Simulation summary

Calculations on AlInO3 (space group Cc, #9) with SevenNet-l3i5 (machine-learned potential) yield a volume of 15 Å³/atom.
With DFT-PBEsol, we obtain for Cu4OSe (space group P-43m, #215) a volume of 17 Å³/atom.
With DFT-r2SCAN, we obtain for Y2InSc5N8 (space group Pm, #6) a volume of 12 Å³/atom.
With SevenNet-0 (machine-learned potential), we obtain for RuCoAl2 (space group P4/mmm) a volume of 13 Å³/atom.
Calculations on AgGaTe2 (space group I-42d) with DFT (LDA) yield a volume of 29 Å³/atom. As measured, AgGaTe2 (I-42d) has a volume of 29.51 Å³/atom (diffraction).
Calculations on B3N2As (space group Imm2, #44) with DFT (LDA) yield a volume of 8 Å³/atom.
Calculations on Cr3S4 (space group C2/m, #12) with PET-OMat-S (machine-learned potential) (remark: not the ground state) yield a volume of 16 Å³/atom. In experiments on it, the volume is 15.71 Å³/atom (diffraction).
Calculations on Ta2InLuO8 (space group P2, #3) with SevenNet-l3i5 (machine-learned potential) yield a volume of 13 Å³/atom.
Calculations on IrAl3 (space group R-3m) with DFT-r2SCAN yield a volume of 15 Å³/atom.
Calculations on W3Nb (space group Cmmm, #65) with PET-OMat-S (machine-learned potential) yield a volume of 17 Å³/atom.
With DFT-PBE, we obtain for BiNbTa2Na4O12 (space group I4/mmm, #139) a volume of 13 Å³/atom.
With MACE-MPA-0 (machine-learned potential), we obtain for Al2GaAs3 (space group I-4m2, #119) a volume of 23 Å³/atom.
With GFN1-xTB (tight binding), we obtain for Al2AsP (space group Pmc21) a volume of 21 Å³/atom.
With DFT-r2SCAN, we obtain for PbSiGe2 (space group I-42d, #122) a volume of 26 Å³/atom.
With EAM (force field), we obtain for W3Ta (space group R-3m, #166) a volume of 16 Å³/atom.
With PET-OMAD-S (machine-learned potential), we obtain for AlGa2InSb3As (space group Cm, #8) a volume of 29 Å³/atom.
With DFT-PBE, we obtain for SnGe (space group F-43m) a volume of 31 Å³/atom.
With DFT-PBEsol, we obtain for ZnCdO2 (space group Pmmm, #47) a volume of 11 Å³/atom.
Calculations on Ca4I5Br3 (space group Cm, #8) with PET-OMat-S (machine-learned potential) yield a volume of 40 Å³/atom.
Calculations on RbMgH3 (space group Pm-3m) with PET-MAD-S 1.6 (machine-learned potential) yield a volume of 14 Å³/atom.
With optB88-vdW, we obtain for AlInGaN3 (space group C2/m, #12) a volume of 11 Å³/atom.
Calculations on InAlSb2 (space group P-4m2, #115) with PET-OMAD-S+D3(BJ) (machine-learned potential) yield a volume of 31 Å³/atom.
Calculations on As2Se3 (diarsenic triselenide) (space group C2/m, #12) with PET-OMat-S+D3(BJ) (machine-learned potential) yield a volume of 23 Å³/atom. In the lab, it shows a volume of 23.13 Å³/atom (diffraction).
Calculations on SnPbO2 (space group P2_1/m, #11) with rev-vdW-DF2 yield a volume of 19 Å³/atom.
Calculations on ZnMg3O4 (space group P3m1, #156) with MACE-MPA-0 (machine-learned potential) yield a volume of 12 Å³/atom.
With DFT-PBE, we obtain for B32 sodium thallide a volume of 28 Å³/atom. Experiment gives it a volume of 25.97 Å³/atom (diffraction).
With MEAM (force field), we obtain for L12 PtFe3 (space group Pm-3m, #221) a volume of 13 Å³/atom. Measurements on it find a volume of 12.97 Å³/atom (diffraction).
Calculations on Ga4As3P (space group P-43m, #215) with DFT (LDA) yield a volume of 22 Å³/atom.
With DFT-PBE, we obtain for Pd (palladium) (space group Fm-3m, #225) a volume of 15 Å³/atom. Experiment gives it a volume of 14.75 Å³/atom (diffraction).
With DFT-PBEsol, we obtain for NiAl3 (nickel trialuminide) (space group R-3m, #166) a volume of 14 Å³/atom.
With DFT-PBEsol, we obtain for CoAgGe2 (space group Pmc21) a volume of 15 Å³/atom.
With PBE+D3, we obtain for GeSnSi2O8 (space group P2/m, #10) a volume of 9 Å³/atom.